DFT results

ErCsS$_2$ in R-3m, no. 166, -2.4% equibiaxial strain in (0001) / GGA-PBEsol / maximum spin magnetic moment on a single atom 2.794 μ_B / energy difference ΔE with respect to the unstrained lattice 8.510 meV per atom / mean biaxial stress (tension positive) -2.112 GPa
wolframite-type nickel tungstate / vdW-DF2 (remark: not the ground state) / maximum spin magnetic moment on a single atom 1.572 μ_B; vs observed: ordered moment = 2.25 μB (for Ni, by neutron diffraction, on a single crystal)
RuNO$_2$F$_6$ in Cmmm, no. 65 / r2SCANh / maximum spin magnetic moment on a single atom 1.883 μ_B
PtMnS$_4$ in P-1, no. 2 / PBEsol+SOC / maximum spin magnetic moment on a single atom 2.894 μ_B / maximum absolute local orbital moment 0.004 μ_B
MnSrCs$_2$I$_2$Br$_4$ in I4/mmm, no. 139 / GGA-PBEsol / maximum spin magnetic moment on a single atom 4.438 μ_B
AgCuNi$_2$C$_8$N$_8$ in Amm2, no. 38 / r2SCAN+rVV10 / maximum spin magnetic moment on a single atom 0.714 μ_B
Pb2NiF6 in P-3, on the lattice of Sn2NiF6 / r2SCAN+rVV10 / maximum spin magnetic moment on a single atom 1.748 μ_B
AlRuCl$_6$ in R-3m, no. 166, -2% strain applied along the [0001] axis / rVV10 (remark: not the ground state) / maximum spin magnetic moment on a single atom 0.732 μ_B / energy difference ΔE with respect to the unstrained lattice 2.291 meV per atom / uniaxial stress (+ tensile, − compressive) -1.202 GPa
CoLu$_6$O$_{12}$ in R-3, no. 148 / HSE06 hybrid DFT (remark: doubtful: the run may have ended in a false, metastable or unconverged electronic or spin state) / maximum spin magnetic moment on a single atom 2.085 μ_B
NiSrBa$_2$O$_4$ in C2/c, no. 15 / PBEsol+SOC / maximum spin magnetic moment on a single atom 1.251 μ_B / maximum absolute local orbital moment 0.112 μ_B
CuCo$_7$ in Fm-3m, no. 225 / PBEsol+SOC / maximum spin magnetic moment on a single atom 1.622 μ_B / maximum absolute local orbital moment 0.076 μ_B
FeLaF$_6$ in Fm-3m, no. 225, -1.6% equibiaxial strain in (110) / CAM-B3LYP / maximum spin magnetic moment on a single atom 4.271 μ_B / energy difference ΔE with respect to the unstrained lattice 4.012 meV per atom / mean biaxial stress (tension positive) -2.110 GPa
FeRbS$_2$ in C2/c, no. 15, at the lattice parameters of RbFeSe$_2$ / GAM / maximum spin magnetic moment on a single atom 3.403 μ_B
VMgO$_3$ in Cmcm, no. 63, -3% strain applied along the [001] axis / rSCAN / maximum spin magnetic moment on a single atom 1.010 μ_B
beta-cobalt pyroarsenate, under 10 GPa pressure / TM / maximum spin magnetic moment on a single atom 2.667 μ_B
MnRb$_2$F$_5$Br in I4mm, no. 107 / GGA-PBEsol / maximum spin magnetic moment on a single atom 2.521 μ_B
VInCaF$_6$ in P312, no. 149, -1.5% strain applied along the [0001] axis / r2SCAN meta-GGA / maximum spin magnetic moment on a single atom 1.650 μ_B
FeSc$_2$KO$_6$ in R-3, no. 148 / TPSSh / maximum spin magnetic moment on a single atom 2.483 μ_B
CuSiSO$_2$ in Pmc2$_1$, no. 26 / vdW-DF-C09 (remark: doubtful: the run may have ended in a false, metastable or unconverged electronic or spin state) / maximum spin magnetic moment on a single atom 0.000 μ_B
IrZnF$_6$ in R-3, no. 148 / r2SCAN meta-GGA / maximum spin magnetic moment on a single atom 0.602 μ_B
NiCuBa$_2$O$_4$ in C2/m, no. 12 / TASK / maximum spin magnetic moment on a single atom 0.521 μ_B
Ni$_3$SeO$_5$ in R3, no. 146 / HSE06 hybrid DFT (remark: doubtful: the run may have ended in a false, metastable or unconverged electronic or spin state) / maximum spin magnetic moment on a single atom 0.567 μ_B
rubidium tetrachloromanganate(II) in I4/mmm, no. 139 / HSE06 hybrid DFT / maximum spin magnetic moment on a single atom 4.591 μ_B; vs observed: ordered moment = 4.4 μB (tetragonal, for Mn, 4.2 K)
VSc$_3$O$_4$Cl$_4$ in Fmm2, no. 42 / r2SCAN+D3(BJ)-ATM / maximum spin magnetic moment on a single atom 1.634 μ_B